Computed values

B2 ruthenium monosilicide by SevenNet-0 (machine-learned potential) -> volume 12.7 Å³/atom
K₄CdP₂ (R-3m) by PET-MAD-S 1.6 (machine-learned potential) -> volume 36.0 Å³/atom
B2 ruthenium aluminide by rev-vdW-DF2 -> volume 13.4 Å³/atom; vs expt.: volume = 13.39 Å³/atom (diffraction)
B2 MgAg (Pm-3m) by r2SCAN -> volume 18.0 Å³/atom; vs expt.: volume = 16.85 Å³/atom (diffraction)